Simulation summary

Compound; Space group; Case; Method; Remark; Result; measured
CsCl-type CoHf; -; -; DFT-PBE; -; maximum site-projected spin moment 0.923 μB; -
GaBNP; P-6m2; -; rev-vdW-DF2; -; volume 17.6 A^3/atom; -
W3MoO12; Pmm2; -1.5% biaxial strain in the (001) plane; DFT-PBE; doubtful; hole effective mass (harmonic mean over directions) 1.567 m_0; -
HfMg2GeO6; R3; -; DFT-HSE06; -; computed energy gap 5.47 eV; -
Ba2LaIrO6; R-3; +1.2% biaxial strain in the (0001) plane; revPBE; -; magnetic moment per atom 0.20 μ_B/atom; -
Ba6GeN2Te; P-6m2; -; DFT-PBE; -; formation energy -0.75 eV per atom; -
PdCo2RuSi8; Pmmm; -; DFT-PBEsol; without LO-TO splitting; highest phonon wavenumber at q = 0 (without LO–TO splitting) 395 cm⁻¹; -
RuZrSi; P-62m; at 6 GPa; DFT-PBEsol; doubtful; DOS within ~0.2 eV of EF 0.433 states/eV per atom; -
ZnGeTi2O6; R3; -3% biaxial strain in the (0001) plane; DFT-PBE; -; electron band mass 1.50 m_0; -
W4N3; I4/mmm; at 2 GPa; DFT-r2SCAN; -; DOS within ~0.2 eV of EF 0.689 states/eV per atom; -
Co3RhRu4; Pmm2; -; SevenNet-l3i5 (machine-learned potential); -; formation energy 0.12 eV per atom; -
BiPtDy; F-43m; -; TPSS; -; "DOS within ~0.2 eV of EF 2.554 states/eV per atom; average vF 0.523 10⁵ m/s; spin polarisation near the Fermi level -93.34 %; maximum site-projected spin moment 4.586 μB"; -
ZrGeSiO6; P2; at 10 GPa; mBJ; doubtful; hole effective mass (harmonic mean over directions) 4.828 m_0; -
CoRu3Ge2Si2; Pm; -; DFT-PBEsol; -; volume 13.5 A^3/atom; -
ZrSiC2; P63mc; -1.5% [0001] uniaxial strain; optB88-vdW; -; electron band mass 0.50 m_0; -
aluminum antimonide; Pa-3; -; PET-OMat-S (machine-learned potential); -; wavenumber of the lowest-lying optical phonon at the Brillouin zone centre (negative if imaginary) 43.38 cm⁻¹; -
rutile copper(II) fluoride; P42/mnm; -; DFT-PBEsol; -; "DOS within ~0.2 eV of EF 0.424 states/eV per atom; spin polarisation near the Fermi level -97.73 %; maximum site-projected spin moment 0.736 μB"; CuF2 (P21/c): ordered moment = 0.75 μB (for Cu, at 1.9 K, by neutron diffraction, on a powder)
calcium tungstate; I41/a; -3% biaxial strain parallel to (001); PET-OMat-S (machine-learned potential); -; volume 13.1 A^3/atom; unstrained CaWO4 (I41/a): volume = 13.02 Å³/atom (298 K, diffraction)
WTaO4; Cmmm; at 5 GPa; DFT (LDA); -; volume 10.9 A^3/atom; -
ordered Mg0.4Hg0.6Te; Imm2; -; DFT-PBEsol; -; electron band mass 0.04 m_0; -
Ni3Pt2Fe2; I4/mmm; -; MACE-MPA-0 (machine-learned potential); -; formation energy -0.06 eV per atom; -
Ti2HfBa3O9; Cm; -; DFT-PBEsol; doubtful; hole effective mass (harmonic mean over directions) 1.123 m_0; -
PtMoS4; -; isolated sheet; DFT-r2SCAN; -; work function Φ 5.36 eV; -
HfSiC2; P63mc; -; DFT-PBEsol; -; electron band mass 0.50 m_0; -
antimony telluride; -; isolated sheet; DFT-PBEsol; -; ionisation energy 4.95 eV; -
ordered W0.25Mo0.75S2; Pmm2; -; r2SCAN+D3(BJ); -; formation energy -1.04 eV per atom; -
GeSSe; P3m1; +1% [1-100] uniaxial strain; PBE+D3(BJ); -; volume 20.9 A^3/atom; -
TaHf5N6; Amm2; -0.8% biaxial strain parallel to (001); DFT-PBE; -; "DOS within ~0.4 eV of EF 0.275 states/eV per atom; E(ε) − E(0) 2.918 meV atom⁻¹; average in-plane stress (σxx + σyy)/2 (tensile > 0) -4.975 GPa"; -
cadmium fluoride; P6222; -; DFT-PBEsol; -; "wavenumber of the lowest-lying optical phonon at the Brillouin zone centre (negative if imaginary) -39.08 cm⁻¹; one-third of the trace of the high-frequency dielectric tensor 1.758; isotropically averaged refractive index n(λ → ∞) 1.326; birefringence Δn (ne − no) 0.008"; "CdF2 (Fm-3m): refractive index = 1.55 (at 589 nm); CdF2 (fluorite, Fm-3m): electronic permittivity = 2.4"
TiTaRu2; Fm-3m; -; DFT (LDA); -; average vF 3.603 10⁵ m/s; -
Al2PtTi; Pmc21; -; EAM (force field); -; wavenumber of the lowest-lying optical phonon at the Brillouin zone centre (negative if imaginary) 65.35 cm⁻¹; -
Ge2In2O5; P-3m1; -; rev-vdW-DF2; -; electron band mass 0.18 m_0; -